DFT results

- LaPb2NbO6 [Amm2], +1.5% biaxial strain in the (001) plane, other dimensions held: PBE calculated band gap 2.8 eV
- rhombohedral WRe₃S₄Te₄ [R3m]: r²SCAN (remark: doubtful) density of states within about 0.4 eV of the Fermi level 0.250 states/eV per atom
- trigonal SnGeS₄ [P3̄m1], +3.38% [112̄0]/[0001] shear strain: GW (G0W0@PBE) calculated smallest direct gap 1.698 eV
- Co3PdGeSi3 [Pm]: PBEsol formation energy -0.5 eV/atom
- Fe2P-type Pd₂Ge, (0001) plane strained biaxially by +3%, remaining dimensions unchanged: PBE density of states within about 0.2 eV of the Fermi level 0.253 states/eV per atom, energy relative to the unstrained cell 26.70 meV/atom, mean in-plane stress, positive in tension 8.321 GPa
- monoclinic Zn₂SeTe [P2]: r²SCAN electron effective mass 0.10 m_e
- rhombohedral V₃Pb₄O₁₃Se [R3m]: r²SCAN magnetic moment 0.1 μB/atom
- monoclinic LiPSe₂ [Cc], (100) plane strained biaxially by +2.4%, remaining dimensions unchanged: PBEsol electron effective mass 0.36 m_e
- tetragonal GdVO₄ [I4₁/amd], -2% (001) biaxial strain: PBE largest spin moment on one atom 6.775 μB, energy relative to the unstrained cell 8.439 meV/atom, mean in-plane stress, positive in tension -4.702 GPa
- TlNbSe2Te2 [P-6m2]: r²SCAN density of states within about 0.2 eV of the Fermi level 1.088 states/eV per atom
- rhombohedral Co₂AgCu [R3m], -1% (0001) biaxial strain: SevenNet-0 (machine-learned potential) volume 13 Å³/atom
- Zr₃AlC₂ MAX phase: r²SCAN volume 16 Å³/atom
- LiIrAl2 [Fm-3m]: PET-OMat-S (machine-learned potential) formation energy -0.7 eV/atom
- tetragonal V₃PdCu₃Mg [P4mm], +2.4% (001) biaxial strain: PBEsol lattice constant a 3.856 Å, lattice constant c 7.218 Å, density 7.336 g/cm³, mean distance to the nearest neighbour 2.562 Å, shortest distance from Mg to its first shell of neighbours 2.562 Å, longest distance from Mg to its first shell of neighbours 2.782 Å
- cubic HfO2 [Fm-3m]: PBEsol (remark: doubtful: it includes the strain energy of another functional's geometry) formation energy -3.5 eV/atom [experiment: HfO2 (phase not stated): formation enthalpy -1140 kJ/mol (293 K)]
- TiNbCo4 [Pmma]: PBEsol density of states within about 0.4 eV of the Fermi level 1.442 states/eV per atom, spin polarisation near the Fermi level -3.48 %, largest spin moment on one atom 0.133 μB
- tetragonal Cu₂ZnSiTe₄ [I4̄]: MACE-MPA-0 (machine-learned potential) volume 28 Å³/atom
- monoclinic PbCdS₂ [Cm], uniaxially strained by -2.25% along [001]: PET-OMat-S (machine-learned potential) volume 24 Å³/atom
- Pb2SeTe [R-3m]: PET-OMAD-S (machine-learned potential) volume 31 Å³/atom
- hexagonal CaAgGe [P6̄2m]: PET-OMAD-S (machine-learned potential) shear modulus (Hill average) 27.59 GPa, Young's modulus (Hill average) 72.25 GPa, elastic constant C11 92.67 GPa, elastic constant C12 44.22 GPa, elastic constant C13 50.43 GPa, elastic constant C33 92.95 GPa
- hexagonal LiGaC [P6₃/mmc]: MS2 elastic Debye temperature 471.1 K
- cubic Mn₆InGaC₂ [Fm3̄m], treated as non-magnetic: r²SCAN density of states within about 0.2 eV of the Fermi level 1.645 states/eV per atom, energy relative to the ferromagnetic start 746.2 meV per Mn atom
- KH3F4 [R-3c], +1.5% uniaxial strain along [1-100]: PBE volume 13 Å³/atom [experiment: unstrained KH3F4 (R-3c): volume 11.86 Å³/atom (diffraction)]
- tetragonal CuI [P4/nmm], uniaxial [110] strain of +2%, laterally clamped: PBE0 calculated band gap 3.5 eV [experiment: unstrained CuI (sphalerite, F-43m): band gap 2.95 eV (298 K, direct)]